Calculated properties

According to r2SCAN meta-GGA, ZnIBr in I-42d has a net magnetic moment of 0.00 μB per atom. According to optB86b-vdW, ZrTeBr$_{6}$ in C2, no. 5 has a formation energy of -0.89 eV per atom. At the r²SCAN+rVV10 level, BaCaSb in P$\bar{6}$2m, no. 189 shows a volume of 36.4 Å³ per atom. According to r²SCAN+rVV10, Na3TlCl4 in Pm-3m has a theoretical least direct gap of 2.60 eV. At the r2SCAN meta-GGA level, CaB$_{2}$C$_{4}$ in C2, no. 5 shows a volume of 11.3 Å³ per atom. According to r2SCAN meta-GGA, CdIr2O6 in P-31m has a density of 8.90 g/cm³, an energy above competing phases of 64 meV/atom and a cohesive energy of 4.49 eV/atom. At the r²SCAN+rVV10 level, Ir3Se3BrCl2 in P-1 shows a theoretical least direct gap of 1.11 eV. According to DFT-LDA, Sr2LuSbO6 in Fm-3m (compare: structure) has a volume in LDA of 13.46 Å³ per atom and a formation energy in LDA of -2.989 eV per atom. At the r2SCAN meta-GGA level, Li$_{2}$TcO$_{3}$ in C2/m, no. 12 shows a largest atomic moment of 1.19 μB, a magnetisation of 0.00 T and a lead of parallel spins over the best other order of -310 meV per magnetic atom. According to r2SCAN meta-GGA, CeOs$_{2}$B$_{2}$ in Fddd, no. 70 (nonmagnetic calculation) has a shear modulus of 61 GPa and a Young's modulus of 166 GPa. At the r²SCAN+rVV10 level, Bi$_{3}$O$_{3}$SF in P4/nmm, no. 129 shows a volume of 16.3 Å³ per atom. At the DFT (PBE) level, BaTaNbO$_{6}$ in P$\bar{3}$1m, no. 162 shows a volume of 16.0 Å³ per atom. At the r2SCAN meta-GGA level, KTiS$_{2}$ in P6$_{3}$/mmc, no. 194 shows a shear modulus of 38 GPa and a Young's modulus of 93 GPa. At the HSE06 hybrid DFT level, CuSi$_{4}$P$_{3}$ in Amm2, no. 38 shows a theoretical least direct gap of 0.20 eV. According to r2SCAN meta-GGA, A15 Nb3Si in Pm-3n has a volume of 16.6 Å³ per atom. In the lab, Nb3Si (Pm-3m) shows a volume of 18.79 Å³/atom (diffraction). At the r2SCAN meta-GGA level, K$_{3}$RuO$_{5}$ in P6$_{3}$mc, no. 186 shows a formation energy of -1.33 eV per atom. At the r²SCAN+rVV10 level, Ba$_{2}$Cu$_{3}$O$_{4}$Cl$_{2}$ in I4/mmm, no. 139 shows a shear modulus of 27 GPa and a Young's modulus of 69 GPa. According to DFT (PBE), TiS$_{2}$ in P2$_{1}$/m, no. 11 has a density of 3.46 g/cm³ and a cohesive energy of 4.98 eV/atom. Experiment gives TiS2 (P-3m1) a density of 3.28 g/cm³ and a cohesive energy of 4.94 eV per atom (heats of formation). At the HSE06 hybrid DFT level, LaZnNS in R3m shows a volume of 19.8 Å³ per atom. At the HSE06 hybrid DFT level, Cs2NaTlW2O8 in P3m1 shows a theoretical band gap of 5.51 eV. According to r2SCAN meta-GGA, NaHgSb in P4/nmm has a density of 6.89 g/cm³, a cohesive energy of 1.63 eV/atom and a states at Fermi level of 0.25 per eV per atom. According to r2SCAN meta-GGA, RbK5O3 in I-4m2 has a net magnetic moment of 0.00 μB per atom. According to r2SCAN meta-GGA, Na$_{2}$LiGa in Fm$\bar{3}$m, no. 225 has a net magnetic moment of 0.00 μB per atom. At the r2SCAN meta-GGA level, Fe$_{2}$BeB$_{2}$ in Cmmm, no. 65 shows a largest atomic moment of 1.84 μB, a magnetisation of 0.00 T, a size of the spin polarisation at Fermi level of 0.0 % and a lead of parallel spins over the best other order of -112 meV per magnetic atom.